compound; symmetry; system; measured; method; remark; result
Cd2ZnSe3; P3m1; Ag_Cd (site 2 of 2), 1 in every 8 substituted; undoped Cd2ZnSe3 (alloy, P63mc): band gap 1.99 eV (295 K, photoluminescence); r²SCAN+D3(BJ)-ATM; doubtful: the moment doesn't fit the electron count, so bands are partly filled on this k-mesh; "computed largest energy gap near the Fermi level 0.914 eV; computed electronic gap between occupied and empty levels 0.000 eV"
Li2BaSiSSe3; Cm; -; -; WC; -; "computed largest energy gap near the Fermi level 2.288 eV; computed electronic gap between occupied and empty levels 2.288 eV"
Cu2ZnSnS4; I-4; -; -; MVS; -; "computed largest energy gap near the Fermi level 1.063 eV; computed electronic gap between occupied and empty levels 1.063 eV"
MgAl2Se4; I-42m; Te_Se, 1 in every 20 substituted; -; DD-r²SCANH; -; "computed largest energy gap near the Fermi level 3.532 eV; computed electronic gap between occupied and empty levels 3.532 eV"
ramsdellite-type TiO2; -; Gd_Ti, 1 in every 8 substituted; undoped TiO2 (phase not stated): band gap 2.9 eV; HSE; -; "computed largest energy gap near the Fermi level 3.503 eV; computed electronic gap between occupied and empty levels 0.000 eV; net magnetic moment of the simulation cell (spin only) 6 μB; highest spin moment of any atom 6.812 μB"
BaAg2GeSSe3; P1; neutral V_Se (site 1 of 3), 32 atoms/cell; -; HSE; -; "computed largest energy gap near the Fermi level 1.531 eV; computed electronic gap between occupied and empty levels 1.531 eV"
Li2YScSe4; P2/m; Pb substituting for Sc, 1 in 4; -; TM; -; "computed largest energy gap near the Fermi level 1.218 eV; computed electronic gap between occupied and empty levels 0.000 eV"
InGa3AlSb5; P1; -; -; B1WC; -; "computed largest energy gap near the Fermi level 0.947 eV; computed electronic gap between occupied and empty levels 0.947 eV"
TiRuO3; R-3; -; -; GW (G0W0@r²SCAN); -; "computed largest energy gap near the Fermi level 1.103 eV; computed electronic gap between occupied and empty levels 1.103 eV"
W2S3Te; P3m1; neutral S_Te (site 2 of 2), 36 atoms/cell; -; HSE06+D3(BJ); -; "computed largest energy gap near the Fermi level 0.366 eV; computed electronic gap between occupied and empty levels 0.366 eV"
Ge3Si13; Pmm2; -; -; B3PW91; -; "computed largest energy gap near the Fermi level 1.429 eV; computed electronic gap between occupied and empty levels 1.429 eV"
K4Cu2PSb; Amm2; Cs_K (site 1 of 2), 1 in every 16 substituted; -; HSE; -; "computed largest energy gap near the Fermi level 1.746 eV; computed electronic gap between occupied and empty levels 1.746 eV"
InSnGaF6; P3; Pb_In, doped with 16.7% lead; -; HSE; -; "computed largest energy gap near the Fermi level 3.616 eV; computed electronic gap between occupied and empty levels 0.000 eV"
scheelite HfGeO4; -; Mg_Hf, 1 in every 4 substituted; -; r²SCAN; -; "computed largest energy gap near the Fermi level 4.831 eV; computed electronic gap between occupied and empty levels 0.000 eV"
HfSnPtS6; P3m1; Ti_Sn, 1 in every 4 substituted; -; r²SCANh; -; "computed largest energy gap near the Fermi level 0.948 eV; computed electronic gap between occupied and empty levels 0.948 eV"
α-V2O5; -; Sc_V, 1 in every 8 substituted; undoped V2O5 (orthorhombic Pmmn): optical gap 2.11 eV (powder, 300 K, UV-vis diffuse reflectance); HSE; -; "computed largest energy gap near the Fermi level 2.925 eV; computed electronic gap between occupied and empty levels 2.925 eV; net magnetic moment of the simulation cell (spin only) 2 μB; highest spin moment of any atom 1.621 μB"